Calculated properties

| compound | space group | system | functional | remark | net spin moment [μ_B/atom] | experimental value |
|---|---|---|---|---|---|---|
| VMnCoSi(110) surface | F-43m, No. 216 | 4.0 Å slab | vdW-DF | doubtful | 0.19 | - |
| Rh4MnNiSe12 | P-1 | - | PBEsol | - | 0.05 | - |
| VPdTe4 | Cm | sheet, 2 layers | rVV10 | - | 0.14 | - |
| DyAgSb2 | P4/nmm, No. 129 | - | MS-B86bl | - | 1.18 | saturation moment per atom 2.525 μB (in a saturating field, in the basal plane, 2 K, magnetisation) |
| NiPd2Tl | P4/mmm, No. 123 | - | SOGGA | - | 0.14 | - |
| RbMgMnCl6 | C2, No. 5 | - | PBEsol | - | 0.44 | - |
| CoPd | - | (0001) film, about 8 Å thick ({111} on the underlying cubic axes) | PBEsol+SOC | - | 1.03 | - |
| Co6BSn2(111) surface | Fm-3m, No. 225 | 12.9 Å slab | r2SCAN | doubtful | 0.89 | - |
| InMnGaF6 | P312 | (11-20) surface, 10.9 Å film | HSE06 | - | 0.56 | - |
| CuAgMnSiS4 | I-4 | - | LDA+U+SOC | - | 0.62 | - |
| Ni3Cu | P4/mmm, No. 123 | - | vdW-DF-cx | - | 0.41 | - |
| Heusler UNi2In(110) surface | - | 4.5 Å slab | PBEsol | - | 0.56 | - |
| MoBr2Cl2 | C2/m, No. 12 | - | r²SCAN+rVV10 | - | 0.20 | - |
| Co4Pd4PtNi4 | I4/m, No. 87 | - | r2SCAN | - | 0.98 | - |
| ScCoPdAl(110) surface | F-43m, No. 216 | 6.5 Å slab | mBEEF | - | 0.26 | - |
| Fe3AlSi2 | P6/mmm | - | HISS | - | 1.04 | - |